Simulation summary

NaGe3P3 (Pmc21) | AM05 | formation energy -0.17 eV/atom
Heusler Pd2TiSn, geometry optimized with r2SCAN | RPA (remark: from hcp Ti and white Sn) | formation energy -0.70 eV/atom
A15 Ti3Au | r2SCAN | formation energy -0.39 eV/atom
kesterite-type Cu2ZnGeS4 | BEEF-vdW | formation energy -0.46 eV/atom
Ca3Cr2Si3O12 (Ia-3d) | HSE06+D3 | formation energy -3.06 eV/atom; vs experimental value: formation enthalpy = -6034.6 kJ/mol, or -3.1272 eV/atom (uvarovite, 298 K)
IrSi3 (P63mc) | OFR2 | formation energy 0.11 eV/atom
α-Nb2C (Pnma) | OFR2 | formation energy -0.60 eV/atom; vs experimental value: Nb2C (phase not stated): formation enthalpy = -185.8 kJ/mol (298 K)
chalcopyrite AgInSe2 (I-42d) | revPBE | formation energy -0.41 eV/atom; vs experimental value: formation enthalpy = -0.6265 eV/atom
Sb2O5 (C2/c) | revPBE+D3 | formation energy -1.21 eV/atom; vs experimental value: formation enthalpy = -1.439 eV/atom (298 K, Barin thermochemical tables)
C14 ScOs2 | MS2 | formation energy -0.34 eV/atom
BiCuOSe (P4/nmm) | HSE06+D3 | formation energy -0.74 eV/atom
InAlP2 (I-42d) | PBE0 | formation energy -0.55 eV/atom
Cd4As2Br3 (Pa-3) | rev-vdW-DF2 | formation energy -0.49 eV/atom
Cr23C6 (Fm-3m) | BLYP | formation energy -0.01 eV/atom; vs experimental value: formation enthalpy = -87.2 kcal/mol (298 K)
wurtzite CdSe | vdW-DF-cx | formation energy -0.54 eV/atom; vs experimental value: formation enthalpy = -144.4 kJ/mol (298 K, third-law analysis of optical vapour pressures and published emf data)
Tl3PS4 (Pnma) | r2SCAN-L | formation energy -0.53 eV/atom